First-principles data

DFT-r2SCAN gives La2FeRuSi2 [P-4m2] a minimum iron–silicon bond distance d<sub>min</sub> of 2.39 Å, a minimum ruthenium–silicon bond distance d<sub>min</sub> of 2.39 Å and a minimum lanthanum–iron bond distance d<sub>min</sub> of 3.05 Å.

r2SCAN+U gives monoclinic Ba4 Mn3 O12 Pu1 [C2/m, No. 12] a minimum manganese–oxygen bond distance d<sub>min</sub> of 1.87 Å, a minimum plutonium–oxygen bond distance d<sub>min</sub> of 2.18 Å and a minimum barium–oxygen bond distance d<sub>min</sub> of 2.78 Å.

DFT-r2SCAN gives tetragonal As4 Co1 La2 Pd3 [P-4m2, No. 115] a V<sub>zz</sub> at the La nucleus of 0.40 ×10²¹ V/m², an EFG asymmetry parameter η at the La site of 0.42, a La quadrupolar coupling constant C<sub>Q</sub> (absolute value) of 1.97 MHz, a La NQR frequency ν<sub>NQR</sub> (highest line) of 0.415 MHz, a V<sub>zz</sub> at the Co nucleus of -3.77 ×10²¹ V/m² and an EFG asymmetry parameter η at the Co site of 0.00.

DFT-r2SCAN gives rhombohedral Ga1 Mg12 Pd6 [R-3, No. 148] a V<sub>zz</sub> at the Pd nucleus of 5.99 ×10²¹ V/m², an EFG asymmetry parameter η at the Pd site of 0.33, a Pd quadrupolar coupling constant C<sub>Q</sub> (absolute value) of 95.5 MHz, a Pd NQR frequency ν<sub>NQR</sub> (highest line) of 28.1 MHz, a V<sub>zz</sub> at the Ga nucleus of 0.33 ×10²¹ V/m² and an EFG asymmetry parameter η at the Ga site of 0.00.

DFT-r2SCAN gives cubic Co1 Sc4 Zn1 [F-43m, No. 216] an elastic constant C<sub>11</sub> of 117 GPa, an elastic constant C<sub>12</sub> of 53.7 GPa and an elastic constant C<sub>44</sub> of 24.7 GPa.

r2SCAN+rVV10 predicts that monoclinic Lu1 Te3 Y1 [C2, No. 5] has an E<sub>f</sub> of -1.6 eV per atom.

DFT-r2SCAN gives rhombohedral B<sub>13</sub>C<sub>2</sub> a compression modulus of 230 GPa. Experiment gives B13C2 (R-3m) a bulk modulus of 222 GPa (trigonal boron carbide, ordered, single crystal, 293 K, single-crystal XRD in diamond anvil cell).

DFT-r2SCAN predicts that Y3Co2Ag [P4/mmm] has a minimum yttrium–cobalt bond distance d<sub>min</sub> of 2.91 Å and a minimum yttrium–silver bond distance d<sub>min</sub> of 3.15 Å.

DFT-r2SCAN predicts that tetragonal Cr2 Mn1 Ni9 [P4/mmm, No. 123] has an average volume per atom of 11 Å^3/atom.

r2SCAN+U gives trigonal Mn1 O6 Sb1 Sr1 [P312, No. 149] an elastic constant C<sub>11</sub> of 187 GPa, an elastic constant C<sub>12</sub> of 132 GPa, an elastic constant C<sub>13</sub> of 60.4 GPa, an elastic constant C<sub>33</sub> of 111 GPa, an elastic constant C<sub>44</sub> of 40.9 GPa and an elastic constant C<sub>15</sub> of 16.9 GPa.

DFT-HSE06 gives orthorhombic F2 Ni2 O3 Se1 [Pnma, No. 62] a calculated energy band gap of 5.0 eV.

r2SCAN+rVV10 predicts that trigonal F2 O6 P2 Ti1 [P-3m1, No. 164] has an electron density-of-states effective mass of 2.6 mₑ, an effective density of states at the conduction band edge at 300 K of 1.1e+20 cm⁻³, an energy offset of the second conduction band from the first of 0.21 eV, a hole effective mass of 2.1 mₑ, a hole density-of-states effective mass of 3.7 mₑ and a N<sub>V</sub> (300 K) of 1.8e+20 cm⁻³.

DFT-r2SCAN predicts that LaAu4Al4 [P42/nmc] has an E<sub>f</sub> of -0.6 eV per atom.

DFT-r2SCAN gives cubic uranium dodecaboride [Fm-3m, No. 225] a small-sphere absorption in water over the 400–700 nm range of 11 μm²/μm³ and a small-sphere absorption in water over the 700–1350 nm range of 6.5 μm²/μm³.

DFT-r2SCAN gives orthorhombic ordered Ba<sub>0.5</sub>Sr<sub>0.5</sub>Au<sub>5</sub> [Pmmm, No. 47] a density of states at the Fermi energy including spin-orbit interaction of 0.40 per eV per atom.

DFT-r2SCAN gives tetragonal Cu4 Si2 Zr1 [P4<sub>2</sub>/mnm, No. 136] a calculated energy band gap of 0.0 eV.

DFT-r2SCAN predicts that monoclinic Ag3 Al1 Ca3 [C2/m, No. 12] has a Ca 3d contribution to N(E<sub>F</sub>) in states per eV per Ca atom of 0.51, an Ag 4d contribution to N(E<sub>F</sub>) in states per eV per Ag atom of 0.045 and an Al 3p contribution to N(E<sub>F</sub>) in states per eV per Al atom of 1.02.

r2SCAN+rVV10 gives monoclinic Br8 In1 Pb2 Sc1 [P2/m, No. 10] an average volume per atom of 34 Å^3/atom.

DFT-r2SCAN predicts that tetragonal O8 Pa1 V2 Y1 [I-4m2, No. 119] has a saturation magnetic polarisation J<sub>s</sub> of 0.14 T.

DFT-r2SCAN gives tetragonal As1 Ca1 Ru2 Si1 [I4mm, No. 107] a reflectance dip wavelength of 430 nm and a reflectance at the dip of 34 %.

DFT-r2SCAN predicts that RbK3Mo2O8 [P-3m1] has an E(VB) − E(VB−1) of 0.00 eV.

r2SCAN shifted to the HSE06 gap gives trigonal Eu1 O6 Pd1 Sb1 [P-31c, No. 163] a n<sub>∞</sub> of 2.19, an electronic part of the relative permittivity (ε<sub>el</sub>) of 4.78, a RI at 589 nm of 2.31, an optical anisotropy Δn in the long-wavelength limit of 0.078, a birefringence at 589 nm of 0.084 and an Abbe number (ν<sub>d</sub>) of 8.6.

DFT-r2SCAN predicts that cubic Ba1 H6 Ir1 K1 [F-43m, No. 216] has a ⟨q<sub>Bader</sub>⟩(K) of 0.81 e, a ⟨q<sub>Bader</sub>⟩(Ba) of 1.52 e, a ⟨q<sub>Bader</sub>⟩(Ir) of 0.06 e and a ⟨q<sub>Bader</sub>⟩(H) of -0.40 e.

DFT-HSE06 predicts that triclinic Ca1 Fe1 O7 P2 [P-1, No. 2] has a largest sphere-integrated Fe moment magnitude of 3.42 Bohr magnetons.